Formula & Space group & System & Functional & Remark & Conduction-band effective mass [m_e] & experiment \\
\hline
monoclinic Al6P2As3Sb & Cm & - & DFT-r2SCAN & - & 0.33 & - \\
orthorhombic YSc2Al2N5 & Immm & - & DFT (LDA) & - & 0.32 & - \\
monoclinic Ga5AlSbAs5 & P2 & - & DFT (LDA) & doubtful: the gap is so narrow that the bands may be inverted & 0.02 & - \\
S & P3221 & - & DFT (LDA) & - & 0.92 & - \\
rhombohedral InGaAl2O6 & R3 & - & RPBE & - & 0.27 & - \\
Sn2GeSiO8 & C2 & - & DFT-PBEsol & - & 0.46 & - \\
orthorhombic SnAl2O4 & Ama2 & - & DFT-PBEsol & - & 0.89 & - \\
monoclinic Cd3SSeTe & Cm & - & DFT-PBE & - & 0.06 & - \\
hexagonal Ba2H3NSe6 & P-62m & - & DFT-PBE & doubtful: the gap is so narrow that the bands may be inverted & 0.50 & - \\
rhombohedral In3GaC6N12 & R3 & - & PBE+D4 & - & 0.87 & - \\
Li4Zn4AsP3 & P-43m & - & DFT-PBE & - & 0.25 & - \\
ZnSe & - & - & mBJ & - & 0.19 & electron mass = 0.17 m_e \\
cubic CuAg3I4 & P-43m & - & GFN1-xTB (tight binding) & - & 0.30 & - \\
HfSnS4 & Imma & - & DFT-r2SCAN & - & 0.24 & - \\
triclinic ZnCd2Hg3Te6 & P1 & - & DFT-r2SCAN & - & 0.04 & - \\
trigonal SrBiSbO6 & P312 & - & DFT-PBEsol & - & 0.43 & - \\
W4SSe7 & Cm & sheet, 1 layer & r²SCAN+D3(BJ) & - & 0.34 & - \\
monoclinic YTaO4 & P2_1 & - & DFT (LDA) & - & 1.38 & - \\
orthorhombic NaLiMg2F6 & Amm2 & - & DFT-PBEsol & - & 0.57 & - \\
rhombohedral GeSb2Se2Te2 & R3m & - & r²SCAN+rVV10 & doubtful & 0.13 & - \\
rhombohedral ordered Ba0.5Sr0.5F2 & R-3m & - & DFT-PBEsol & - & 0.50 & - \\
orthorhombic MoW2O9 & Cmmm & - & DFT-r2SCAN & doubtful & 0.26 & - \\
rhombohedral K2Al2ZrO6 & R-3m & - & DFT-r2SCAN & - & 0.49 & - \\
rhombohedral InGaSSe & R3m & - & r²SCAN+D3(BJ) & - & 0.14 & - \\
rhombohedral WSSe & R3m & - & WC & - & 0.53 & - \\
SnPbGe6S3Se5 & - & nanosheet & DFT-r2SCAN & doubtful: it relaxed to a cell whose proportions differ from the given one's by over 8% & 0.38 & - \\
B2CS & - & nanosheet & DFT-PBEsol & - & 0.46 & - \\
hexagonal WO3 & P6/mmm & - & DFT-PBE & - & 0.26 & WO3 (P21/c): electron mass = 0.9 m_e (298 K, approximate value) \\
monoclinic Zn2GaAlIn2O8 & C2/m & - & DFT-PBE & - & 0.22 & - \\
rhombohedral CdInAlO4 & R3m & - & PBE+D3 & - & 0.23 & - \\
tetragonal Na2AgCuI4 & P-42m & - & DFT-PBEsol & - & 0.24 & - \\
rhombohedral In2AlGaO6 & R3 & - & DFT-PBE & - & 0.21 & - \\